Simulation summary

r2SCAN run on Cs₂Pd₃Hg₄Bi in R-3m, No. 166, spin polarization neglected finished: volume = 30 Å³ per atom
r2SCAN run on MAB phase Mo₂AlB₂ finished: volume = 11 Å³ per atom
PBE run on Ru2VSi in Fm-3m finished: volume = 13 Å³ per atom
r2SCAN run on KNa₃WO₅ in P-1, No. 2 finished: volume = 13 Å³ per atom; vs lab value: KNa3WO5 (C2/m): volume 15.13 Å³/atom (diffraction)
r2SCAN run on B2 MgTl in Pm-3m, No. 221 finished: volume = 24 Å³ per atom; vs lab value: volume 23.88 Å³/atom (diffraction)
r2SCAN run on Gd₃O₄Br in P4/mmm, No. 123 finished: volume = 18 Å³ per atom
PBEsol run on Hf₃WC₄ in Pm-3m, No. 221 finished: volume = 12 Å³ per atom
r2SCAN run on Th2As3Se in P4/nmm finished: volume = 24 Å³ per atom
r2SCAN run on CaIrO3-type sodium zinc fluoride finished: volume = 11 Å³ per atom; vs lab value: NaZnF3 (Pnma): volume 11.72 Å³/atom (293 K, diffraction)
r2SCAN run on CaNi₄B in P6/mmm, No. 191 finished: volume = 12 Å³ per atom; vs lab value: volume 12.68 Å³/atom (diffraction)
HSE06 run on Ba₂Mg₄Bi₃Sb in P3m1, No. 156 finished: volume = 34 Å³ per atom
r2SCAN run on ordered K₀.₅Na₀.₅MgH₃ in R32, No. 155 finished: volume = 12 Å³ per atom
r2SCAN run on CsAc2Ag5Sn in P-6m2 finished: volume = 31 Å³ per atom
r2SCAN run on Tc₄NiC₂ in C2/m, No. 12 finished: volume = 11 Å³ per atom
vdW-DF3-opt2 run on CsAs₄O₆F in P6/mmm, No. 191 finished: volume = 19 Å³ per atom
r2SCAN+rVV10 run on Ca₂MgAs₂ in Cmc2₁, No. 36 finished: volume = 25 Å³ per atom
r2SCAN+rVV10 run on TlCoS₂ in R-3m, No. 166 finished: volume = 20 Å³ per atom
r2SCAN run on Chevrel-phase TlMo₆S₈ finished: volume = 20 Å³ per atom
r2SCAN+rVV10 run on CsZr₂TeS₃ in I4/mmm, No. 139 finished: volume = 28 Å³ per atom
r2SCAN run on TiTa2O7 in I-4m2 finished: volume = 13 Å³ per atom
r2SCAN run on scandium niobate in I-4, No. 82 finished: volume = 12 Å³ per atom
r2SCAN run on NaNi₂Ga in Fm-3m, No. 225 finished: volume = 13 Å³ per atom
rev-vdW-DF2 run on Sr₂IrI₂ in P-3m1, No. 164 finished: volume = 37 Å³ per atom
r2SCAN run on Ru₄B₅ in P6₃/mmc, No. 194 finished: volume = 10 Å³ per atom